First-principles data

[PBEsol] Fe3AlN4 (#160): lattice constant a = 3.009 Å, lattice constant c = 29.17 Å, density = 5.457 g/cm³, mean distance to the nearest neighbour = 1.811 Å, shortest distance from Al to its first shell of neighbours = 1.828 Å, longest distance from Al to its first shell of neighbours = 1.940 Å
[PBEsol] Mn2CoIn (#216) (remark: doubtful): lattice constant a = 5.967 Å, density = 8.867 g/cm³, mean distance to the nearest neighbour = 2.584 Å, shortest distance from Co to its first shell of neighbours = 2.584 Å, longest distance from Co to its first shell of neighbours = 2.584 Å [measured: a = 6.142 Å (polycrystal, powder XRD)]
[HSE06+D3] C2H6N10O2 (#2), +2% biaxial strain parallel to (001): lattice constant a = 4.806 Å, lattice constant b = 6.144 Å, lattice constant c = 6.760 Å, density = 1.799 g/cm³, mean distance to the nearest neighbour = 1.208 Å, shortest distance from O to its first shell of neighbours = 1.303 Å [measured: C2H6N10O2 (P-1): a = 4.751, b = 5.91, c = 6.702 Å (single crystal, 298 K, single-crystal X-ray diffraction, on the paper's own axes)]
[HSE06] B1 cadmium sulfide, 2.5 GPa: lattice constant a = 5.407 Å, density = 6.072 g/cm³, mean distance to the nearest neighbour = 2.703 Å, shortest distance from Cd to its first shell of neighbours = 2.703 Å, longest distance from Cd to its first shell of neighbours = 2.703 Å, change in volume = -2.838 % [measured: CdS (Fm-3m) at ambient pressure: a = 5.464 Å (powder); CdS (hexagonal, P63mc) at ambient pressure: density = 4.82 g/cm³ (298 K)]
[r²SCAN] La3Ni2N6 (I4/mmm), at 1.5 GPa: lattice constant a = 3.800 Å, lattice constant c = 20.11 Å, density = 7.068 g/cm³, mean distance to the nearest neighbour = 2.058 Å, shortest distance from La to its first shell of neighbours = 2.450 Å, longest distance from La to its first shell of neighbours = 2.706 Å
[HSE06] In2Al4As5Sb (#156), -0.5% biaxial strain parallel to (0001): lattice constant a = 4.139 Å, lattice constant c = 20.62 Å, density = 4.528 g/cm³, mean distance to the nearest neighbour = 2.504 Å, shortest distance from As to its first shell of neighbours = 2.456 Å, longest distance from As to its first shell of neighbours = 2.644 Å
[r²SCAN+D3(BJ)] BaCu2Bi4 (Cmmm), -0.8% biaxial strain in the (010) plane: lattice constant a = 4.581 Å, lattice constant b = 18.36 Å, lattice constant c = 4.611 Å, density = 9.419 g/cm³, mean distance to the nearest neighbour = 2.847 Å, shortest distance from Cu to its first shell of neighbours = 2.539 Å
[HSE06] BaSrRhH5 (Imm2): lattice constant a = 5.379 Å, lattice constant b = 5.602 Å, lattice constant c = 7.953 Å, density = 4.614 g/cm³, mean distance to the nearest neighbour = 1.957 Å, shortest distance from Rh to its first shell of neighbours = 1.678 Å
[r²SCAN] NiB4 (#166): lattice constant a = 2.903 Å, lattice constant c = 14.95 Å, density = 4.654 g/cm³, mean distance to the nearest neighbour = 1.754 Å, shortest distance from Ni to its first shell of neighbours = 2.067 Å, longest distance from Ni to its first shell of neighbours = 2.086 Å
[r²SCAN] MoW3Rh8 (Cm), Cm order: lattice constant a = 5.505 Å, lattice constant b = 8.748 Å, lattice constant c = 7.228 Å, density = 14.29 g/cm³, mean distance to the nearest neighbour = 2.693 Å
[r²SCAN] cadmium tin arsenide (CdSnAs2) (#40): lattice constant a = 8.692 Å, lattice constant b = 8.669 Å, lattice constant c = 12.13 Å, density = 5.536 g/cm³, mean distance to the nearest neighbour = 2.609 Å [measured: CdSnAs2 (chalcopyrite, I-42d): density = 5.72 g/cm³]
[r²SCAN] ordered Ge0.5Si3Sn0.5C3 (#160): lattice constant a = 3.219 Å, lattice constant c = 57.44 Å, density = 4.174 g/cm³, mean distance to the nearest neighbour = 1.925 Å
[r²SCAN] Al4InGaP4As2 (#8): lattice constant a = 20.60 Å, lattice constant b = 3.963 Å, lattice constant c = 6.868 Å, density = 3.556 g/cm³, mean distance to the nearest neighbour = 2.390 Å, β of the conventional cell = 109.4 °
[r²SCAN] ordered Ba0.5Sr0.5Co2P4 (#123), +2% biaxial strain parallel to (001): lattice constant a = 6.710 Å, lattice constant c = 5.353 Å, density = 4.882 g/cm³, mean distance to the nearest neighbour = 2.314 Å, shortest distance from Co to its first shell of neighbours = 2.172 Å, longest distance from Co to its first shell of neighbours = 2.186 Å
[HSE06] Rb4KH5 (R-3m): lattice constant a = 4.208 Å, lattice constant c = 51.58 Å, density = 2.432 g/cm³, mean distance to the nearest neighbour = 2.967 Å
[r²SCAN+rVV10] silicon monotelluride (SiTe) (#36), Cmc21 symmetry before relaxation: lattice constant a = 3.842 Å, lattice constant b = 14.71 Å, lattice constant c = 4.066 Å, density = 4.500 g/cm³, mean distance to the nearest neighbour = 2.453 Å, shortest distance from Si to another atom = 2.368 Å
[HSE06] AgCd2AlSe4 (Cm), -1.5% uniaxial strain along [100]: lattice constant a = 15.23 Å, lattice constant b = 4.200 Å, lattice constant c = 7.431 Å, density = 5.225 g/cm³, mean distance to the nearest neighbour = 2.498 Å, shortest distance from Cd to its first shell of neighbours = 2.576 Å
[r²SCAN+D3(BJ)] beta-indium monoselenide, -1% biaxial strain parallel to (0001): lattice constant a = 3.981 Å, lattice constant c = 17.07 Å, density = 5.494 g/cm³, mean distance to the nearest neighbour = 2.635 Å, shortest distance from In to its first shell of neighbours = 2.635 Å, longest distance from In to its first shell of neighbours = 2.784 Å [measured: unstrained InSe (hexagonal, P63/mmc): density = 5.55 g/cm³; unstrained InSe (β, P63/mmc): a = 4, c = 16.62 Å (exfoliated flakes, X-ray diffraction)]
[PBEsol] CsTiI3 (#194): lattice constant a = 8.196 Å, lattice constant c = 6.290 Å, density = 5.096 g/cm³, mean distance to the nearest neighbour = 3.056 Å
[r²SCAN] Pb3CdSe4 (#139), 2 GPa: lattice constant a = 6.029 Å, lattice constant c = 11.89 Å, density = 8.070 g/cm³, mean distance to the nearest neighbour = 2.905 Å, shortest distance from Pb to its first shell of neighbours = 2.972 Å, longest distance from Pb to its first shell of neighbours = 3.165 Å
[r²SCAN] Sr2CrTaO6 (#127), ferromagnetic configuration: lattice constant a = 5.574 Å, lattice constant c = 7.948 Å, density = 6.781 g/cm³, mean distance to the nearest neighbour = 2.096 Å
[r²SCAN] La3TiAl2O9 (#164), +3% biaxial strain parallel to (11-20): lattice constant a = 5.521 Å, lattice constant c = 6.847 Å, density = 6.258 g/cm³, mean distance to the nearest neighbour = 2.056 Å, shortest distance from Al to its first shell of neighbours = 1.883 Å, longest distance from Al to its first shell of neighbours = 1.969 Å
[PBEsol] CsVAs2S7 (C2): lattice constant a = 8.975 Å, lattice constant b = 9.730 Å, lattice constant c = 6.769 Å, density = 3.179 g/cm³, mean distance to the nearest neighbour = 2.333 Å, β of the conventional cell = 99.52 °
[r²SCAN] Au5Zn3 (#123), +0.5% biaxial strain parallel to (001): lattice constant a = 3.254 Å, lattice constant c = 12.21 Å, density = 15.17 g/cm³, mean distance to the nearest neighbour = 2.699 Å, shortest distance from Au to its first shell of neighbours = 2.678 Å, longest distance from Au to its first shell of neighbours = 3.254 Å